DFT results

Q: What does HSE06 give for AgCs4Cl5 (space group Amm2)?
A: The theoretical smallest direct band-gap energy Eg,dir is 4.58 eV.

Task: estimate the PBE result for orthorhombic perovskite EuCsBr3 (space group Pnma).
Answer: theoretical smallest direct band-gap energy Eg,dir 0.86 eV
In the lab, it shows an optical gap of 2.9 eV (powder, diffuse reflectance).

Q: What does HSE06 give for SnCsF3 (space group Cmcm)?
A: The theoretical smallest direct band-gap energy Eg,dir is 3.41 eV.

Task: estimate the r2SCAN result for CoBa4O5 (space group P4/nmm).
Answer: theoretical smallest direct band-gap energy Eg,dir 0.85 eV

Task: estimate the HSE06 result for SrGe3Br5 (space group P-3m1).
Answer: theoretical smallest direct band-gap energy Eg,dir 0.39 eV

Q: What does r2SCANh give for TiLi3NaO4 (space group P-43m)?
A: The theoretical smallest direct band-gap energy Eg,dir is 6.55 eV, the density is 2.16 g/cc and the ΔE vs. competing phases is 164 meV atom⁻¹.

Task: estimate the r2SCAN result for CdSnS2 (space group R-3m).
Answer: theoretical smallest direct band-gap energy Eg,dir 0.95 eV

Q: What does HSE06 give for TiLi2Te3 (space group C2/m)?
A: The theoretical smallest direct band-gap energy Eg,dir is 0.74 eV.